DFT results

Within B3LYP, SnGeSeTe (space group R3m) (remark: doubtful: the step to a band edge, which was taken from another method's bands, may not hold here) is found to have a calculated band gap of 0.91 eV.

Within PBE, MgLiF3 (space group Cmcm) is found to have an enthalpy of formation of -3.23 eV per atom.

Within PBE, CdZn3Se4 (space group Pmm2) (+2.4% biaxial strain in the (100) plane) is found to have a calculated band gap of 0.63 eV. Experimentally, CdZn3Se4 (alloy, F-43m) has a band gap of 2.46 eV (film, 15 K, photoluminescence).

HgZnS2 (space group P3m1) (-2.4% biaxial strain in the (0001) plane) was studied in LDA (remark: without LO-TO splitting), where its highest optical phonon frequency at Γ equals 355 cm-1.

sodium lanthanum titanate (space group I-42m) (ε_biax = -1.2% in the (001) plane) was studied in PBEsol+U, where its calculated band gap equals 2.47 eV.

GaCu2ScO4 (space group C2/m) was studied in PBEsol, where its static dielectric constant equals 12.7.

Within optB88-vdW, Fe5Pd4Pt (space group P4/mmm) is found to have a magnetic moment per atom of 1.62 Bohr magnetons per atom.

HfSi2O6 (space group C222) (shear strain of +1.2% between the [100] and [001] directions) was studied in PBEsol, where its average nearest-neighbor distance equals 1.657 Å, its shortest Si–neighbor distance in the first coordination shell equals 1.620 Å and its d_max from Si to its first coordination shell equals 1.625 Å.

Within GFN1-xTB (tight binding), MoSSe (space group P-6m2) (under 3 GPa) (remark: doubtful: it relaxed to a cell whose proportions differ from the given one's by over 8%) is found to have a lowest zone-center optical phonon frequency (negative if imaginary) of 28.35 cm-1.

HfSnO4 (space group P-42_1m) was studied in PBEsol, where its effective mass of electrons equals 0.39 m₀.

A freestanding sheet of Bi3SbTe6 was studied in HSE06@PBE, where its calculated band gap equals 1.25 eV.

Na4H3F (space group Pm-3m) ([110] axis strained uniaxially by +0.5%) was studied in HSE06@PBE, where its calculated band gap equals 4.94 eV.